First-principles data

HSE06 hybrid DFT predicts that Sc3Zn2Al (space group P-3m1) has a theoretical bandgap of 0.0 eV.
vdW-DF2 predicts that MnP-type nickel monogermanide ((010) in-plane biaxial strain of +1.6%, no out-of-plane cell relaxation) has a theoretical bandgap of 0.0 eV.
evGW@r2SCAN predicts that InTaF6 (space group R-3m) has a theoretical bandgap of 8.6 eV.
DFT (PBEsol) predicts that AlGaNP (space group P1) (under uniaxial strain of +2.25% in the [100] direction, other dimensions fixed) has a theoretical bandgap of 0.0 eV.
rVV10 gives sulfurous anhydride (space group P2_12_12_1) (under +3% shear between [001] and [010]) a theoretical bandgap of 2.5 eV.
HSE06 hybrid DFT gives Ca2ZnN2 (space group C2/m) a theoretical bandgap of 1.3 eV. Experimentally, Ca2ZnN2 (crystalline Ca2ZnN2, I4/mmm) has a band gap of 1.6 eV (powder).
HSEsol gives YTeBr (space group P4/nmm) a theoretical bandgap of 1.3 eV.
HSE06 hybrid DFT predicts that HfTaWMo (space group Pm) has a theoretical bandgap of 0.0 eV.
r2SCAN meta-GGA predicts that SrNiF6 (space group R-3m) has a theoretical bandgap of 2.1 eV.
optB88-vdW predicts that Zn2Cd2Se3Te (space group Pm) has a theoretical bandgap of 0.0 eV.
r2SCAN+D3(BJ) gives Al5P3Sb2 (space group R3m) ((10-10)-plane biaxial strain: -4.5%) a theoretical bandgap of 0.0 eV.
HSE06 hybrid DFT predicts that Ti3TaC2As2 (space group P3m1) has a theoretical bandgap of 0.0 eV.